First-principles data

Q: What does r²SCAN give for In6N5P (space group P3m1, #156) (+0.8% biaxial strain in the (0001) plane)?
A: The lattice parameter a is 3.662 Å, the cell parameter along the c axis is 17.80 Å, the mass density is 6.345 g cm⁻³, the mean nearest-neighbour (NN) spacing is 2.200 Å, the shortest P–neighbor distance in the first coordination shell is 2.442 Å and the longest P bond length in the first coordination shell is 2.576 Å.

Task: estimate the PBEsol result for Sn3GeSi8 (space group Cm, #8) (+1% uniaxial strain along [010]).
Answer: lattice parameter a 14.97 Å, unit-cell parameter b 4.071 Å, cell parameter along the c axis 9.656 Å, mass density 3.836 g cm⁻³, mean nearest-neighbour (NN) spacing 2.423 Å and shortest Sn–neighbor distance in the first coordination shell 2.545 Å

Q: What does PBEsol give for AlLaO3 (space group Imma, #74) (at 1.5 GPa)?
A: The lattice parameter a is 5.325 Å, the unit-cell parameter b is 7.520 Å, the cell parameter along the c axis is 5.349 Å, the mass density is 6.633 g cm⁻³, the mean nearest-neighbour (NN) spacing is 2.006 Å and the shortest Al–neighbor distance in the first coordination shell is 1.894 Å.
Measurements on AlLaO3 (rhombohedral perovskite, R-3c) at ambient pressure find a density of 6.51 g/cm³.

Q: What does PBE give for Sn8CuAu (space group C222, #21)?
A: The lattice parameter a is 6.646 Å, the unit-cell parameter b is 11.71 Å, the cell parameter along the c axis is 6.526 Å, the mass density is 7.914 g cm⁻³, the mean nearest-neighbour (NN) spacing is 2.819 Å and the shortest Au–neighbor distance in the first coordination shell is 2.907 Å.

Task: estimate the PBEsol result for GaFe2P (space group P2_1, #4) (+3% biaxial strain in the (001) plane).
Answer: lattice parameter a 4.639 Å, unit-cell parameter b 4.624 Å, cell parameter along the c axis 4.398 Å, mass density 7.492 g cm⁻³, mean nearest-neighbour (NN) spacing 2.246 Å and shortest Ga–neighbor distance in the first coordination shell 2.386 Å

Task: estimate the PBEsol result for GaIn2ScN4 (space group Cm, #8) (-1% biaxial strain in the (001) plane).
Answer: lattice parameter a 12.40 Å, unit-cell parameter b 3.394 Å, cell parameter along the c axis 5.967 Å, mass density 5.960 g cm⁻³, mean nearest-neighbour (NN) spacing 2.030 Å and shortest Sc–neighbor distance in the first coordination shell 2.046 Å

Task: estimate the PBE result for alpha-GaAsO4 (space group P3_121, #152).
Answer: lattice parameter a 5.115 Å, cell parameter along the c axis 11.66 Å, mass density 3.936 g cm⁻³ and mean nearest-neighbour (NN) spacing 1.740 Å
In experiments on it, a = 4.997, c = 11.386 Å (experimental value quoted from Cambon et al.) and the density is 4.2 g/cm³ (hexagonal).

Task: estimate the PBE result for Pt3Ti3Ge2Si (space group P3m1, #156) (-1% biaxial strain in the (0001) plane).
Answer: lattice parameter a 4.170 Å, cell parameter along the c axis 10.41 Å, mass density 9.558 g cm⁻³, mean nearest-neighbour (NN) spacing 2.556 Å, shortest Pt–neighbor distance in the first coordination shell 2.529 Å and longest Pt bond length in the first coordination shell 2.629 Å

Task: estimate the PBE result for ordered Ta5Ge1.5Si1.5 (space group Fmm2, #42) (+2.4% uniaxial strain along [100]).
Answer: lattice parameter a 9.574 Å, unit-cell parameter b 11.95 Å, cell parameter along the c axis 9.296 Å, mass density 13.18 g cm⁻³, mean nearest-neighbour (NN) spacing 2.622 Å and shortest Ge–neighbor distance in the first coordination shell 2.494 Å

Q: What does PBEsol give for AgZr2 (space group I4/mmm, #139) (at 4.5 GPa)?
A: The lattice parameter a is 3.146 Å, the cell parameter along the c axis is 11.99 Å, the mass density is 8.121 g cm⁻³, the mean nearest-neighbour (NN) spacing is 2.955 Å, the shortest Zr–neighbor distance in the first coordination shell is 2.955 Å and the longest Zr bond length in the first coordination shell is 3.146 Å.
Experimentally, AgZr2 (C11b, I4/mmm) at ambient pressure has a = 3.253 Å.

Task: estimate the PBEsol result for HgCdSSe (space group R3m, #160).
Answer: lattice parameter a 4.234 Å, cell parameter along the c axis 20.70 Å, mass density 6.574 g cm⁻³ and mean nearest-neighbour (NN) spacing 2.555 Å

Task: estimate the PBEsol result for Co4Ir2MoW (space group Amm2, #38).
Answer: lattice parameter a 4.145 Å, unit-cell parameter b 5.266 Å, cell parameter along the c axis 9.054 Å, mass density 15.12 g cm⁻³ and mean nearest-neighbour (NN) spacing 2.538 Å

Task: estimate the PBEsol result for Al2Mg3O6 (space group R3m, #160) (at 12 GPa).
Answer: lattice parameter a 3.082 Å, cell parameter along the c axis 39.51 Å, mass density 3.417 g cm⁻³, mean nearest-neighbour (NN) spacing 1.879 Å, shortest Mg–neighbor distance in the first coordination shell 1.885 Å and longest Mg bond length in the first coordination shell 1.923 Å

Q: What does PBE give for Ni4SmAs12 (space group Im-3, #204)?
A: The lattice parameter a is 8.502 Å.

Q: What does r²SCAN give for TiY3O6 (space group P-62m, #189) (+2.25% biaxial strain in the (0001) plane)?
A: The lattice parameter a is 6.983 Å, the cell parameter along the c axis is 4.163 Å, the mass density is 3.879 g cm⁻³, the mean nearest-neighbour (NN) spacing is 2.068 Å, the shortest Ti–neighbor distance in the first coordination shell is 1.903 Å and the longest Ti bond length in the first coordination shell is 2.081 Å.

Task: estimate the PBEsol result for In2Pt8Te (space group P4/mmm, #123) (-4.5% biaxial strain in the (001) plane).
Answer: lattice parameter a 3.831 Å, cell parameter along the c axis 12.26 Å, mass density 17.69 g cm⁻³, mean nearest-neighbour (NN) spacing 2.710 Å, shortest Pt–neighbor distance in the first coordination shell 2.709 Å and longest Pt bond length in the first coordination shell 2.858 Å

Task: estimate the PBE result for Al2Hf5C3 (space group R-3m, #166) (+1.5% biaxial strain in the (0001) plane).
Answer: lattice parameter a 3.336 Å, cell parameter along the c axis 50.72 Å, mass density 10.01 g cm⁻³, mean nearest-neighbour (NN) spacing 2.427 Å, shortest Al–neighbor distance in the first coordination shell 3.018 Å and longest Al bond length in the first coordination shell 3.336 Å

Q: What does LDA give for Sn2CGe (space group P3m1) (at 8 GPa)?
A: The lattice parameter a is 3.366 Å, the cell parameter along the c axis is 15.19 Å, the mass density is 7.178 g cm⁻³, the mean nearest-neighbour (NN) spacing is 2.330 Å and the mean first-shell distance at the Sn site is 2.337 Å.

Task: estimate the PBE result for SnS2 (space group Fd-3m, #227).
Answer: lattice parameter a 10.54 Å, mass density 4.144 g cm⁻³, mean nearest-neighbour (NN) spacing 2.602 Å, shortest Sn–neighbor distance in the first coordination shell 2.602 Å and longest Sn bond length in the first coordination shell 2.602 Å
Experiment gives SnS2 (α) a density of 4.5 g/cm³.

Q: What does PBE give for Nd8CoGa3 (space group P63mc)?
A: The lattice parameter a is 10.44 Å and the cell parameter along the c axis is 7.090 Å.

Task: estimate the PBE+U result for Co2Sr4O7 (space group Cmce, #64).
Answer: lattice parameter a 12.53 Å, unit-cell parameter b 5.518 Å and cell parameter along the c axis 10.73 Å

Task: estimate the PBEsol result for Li2AgN (space group P4/mmm, #123).
Answer: lattice parameter a 3.908 Å, cell parameter along the c axis 4.089 Å, mass density 3.611 g cm⁻³ and mean nearest-neighbour (NN) spacing 1.976 Å

Q: What does PBEsol give for NbHfLaKO6 (space group F-43m, #216) (at 3 GPa)?
A: The lattice parameter a is 8.053 Å, the mass density is 6.938 g cm⁻³, the mean nearest-neighbour (NN) spacing is 2.163 Å, the shortest Hf–neighbor distance in the first coordination shell is 2.041 Å, the longest Hf bond length in the first coordination shell is 2.041 Å and the ΔV/V is -1.514 %.

Task: estimate the r2SCAN+D3(BJ) result for VMo2WS8 (space group Imm2, #44) (-2.4% biaxial strain in the (010) plane).
Answer: lattice parameter a 3.094 Å, unit-cell parameter b 24.55 Å, cell parameter along the c axis 5.362 Å, mass density 5.572 g cm⁻³, mean nearest-neighbour (NN) spacing 2.361 Å and shortest S–neighbor distance in the first coordination shell 2.323 Å

Task: estimate the PBE+D3(BJ) result for SnZrSe4 (space group P-3m1, #164).
Answer: lattice parameter a 3.788 Å, cell parameter along the c axis 24.16 Å, mass density 5.817 g cm⁻³ and mean nearest-neighbour (NN) spacing 2.706 Å

Task: estimate the PBE+D3(BJ) result for ordered W0.75Mo0.25Te2 (space group Pm, #6).
Answer: lattice parameter a 6.280 Å, unit-cell parameter b 3.487 Å, cell parameter along the c axis 13.48 Å, mass density 9.385 g cm⁻³, mean nearest-neighbour (NN) spacing 2.743 Å and angle β between the conventional lattice vectors a and c 90.26 °

Task: estimate the r²SCAN result for ZrSnGeSi3N8 (space group R3m).
Answer: lattice parameter a 5.827 Å, cell parameter along the c axis 14.71 Å, mass density 5.513 g cm⁻³, mean nearest-neighbour (NN) spacing 1.911 Å, shortest Ge–neighbor distance in the first coordination shell 1.869 Å and longest Ge bond length in the first coordination shell 1.869 Å

Task: estimate the PBEsol result for NbZrHfN3 (space group I4mm, #107).
Answer: lattice parameter a 3.162 Å, cell parameter along the c axis 13.48 Å, mass density 9.973 g cm⁻³, mean nearest-neighbour (NN) spacing 2.204 Å, shortest Zr–neighbor distance in the first coordination shell 2.188 Å and longest Zr bond length in the first coordination shell 2.331 Å

Task: estimate the PBEsol result for AgY2KO4 (space group C2/m, #12) (-2.4% biaxial strain in the (010) plane).
Answer: lattice parameter a 11.50 Å, unit-cell parameter b 3.483 Å, cell parameter along the c axis 5.824 Å, mass density 5.624 g cm⁻³, mean nearest-neighbour (NN) spacing 2.314 Å and shortest Ag–neighbor distance in the first coordination shell 2.563 Å

Task: estimate the r²SCAN result for Zn2CdSe3 (space group P3m1, #156) (+0.5% uniaxial strain along [11-20]).
Answer: lattice parameter a 4.095 Å, cell parameter along the c axis 20.36 Å, mass density 5.371 g cm⁻³, mean nearest-neighbour (NN) spacing 2.484 Å, shortest Cd–neighbor distance in the first coordination shell 2.603 Å and longest Cd bond length in the first coordination shell 2.643 Å

Q: What does PBEsol give for Na2TaNbO6 (space group R-3)?
A: The lattice parameter a is 5.496 Å, the cell parameter along the c axis is 13.59 Å, the mass density is 5.825 g cm⁻³ and the mean nearest-neighbour (NN) spacing is 2.063 Å.

Q: What does r²SCAN give for MoWTa (space group Amm2, #38)?
A: The lattice parameter a is 3.204 Å, the unit-cell parameter b is 4.530 Å, the cell parameter along the c axis is 13.60 Å, the mass density is 15.50 g cm⁻³ and the mean nearest-neighbour (NN) spacing is 2.758 Å.